Calculated properties

- calcite-type ferrous carbonate: revPBE formation energy per atom -1.06 eV per atom [measured: formation enthalpy -740.6 kJ/mol (298 K)]
- intermetallic Co2FeGa (No. 225): r2SCAN+rVV10 formation energy per atom -0.27 eV per atom [measured: formation enthalpy -103 kJ/mol (give or take 0.027, at 298 K, by direct synthesis calorimetry)]
- Fe3P (I-4): r2SCAN+rVV10 formation energy per atom -0.28 eV per atom [measured: formation enthalpy -163.2 kJ/mol (298 K)]
- LiAlO2 (P41212): optB88-vdW formation energy per atom -3.01 eV per atom [measured: formation enthalpy -1188 kJ/mol (298.15 K, isoperibol solution calorimetry)]
- cotunnite-type lead(II) bromide: r2SCAN-L formation energy per atom -1.05 eV per atom [measured: formation enthalpy -66.3 kcal/mol (298 K)]
- chalcopyrite copper gallium selenide: r²SCAN formation energy per atom -0.57 eV per atom [measured: formation enthalpy -316.6 kJ/mol]
- rutile-type iridium dioxide: PET-OMat (a learned potential that was trained on PBE), at its own relaxed structure and not DFT's formation energy per atom -0.78 eV per atom [measured: formation enthalpy -240.16 kJ/mol, or -0.8297 eV/atom (298 K)]
- CsLaP4O12 (P21): r²SCAN formation energy per atom -2.67 eV per atom